First-principles data

[GGA-PBE] α-GeTe (R3m), +2.4% biaxial strain in the (0001) plane: atomic volume = 28.6 Å³/atom; vs lab value: unstrained GeTe (Fm-3m): volume 27.27 Å³/atom (diffraction)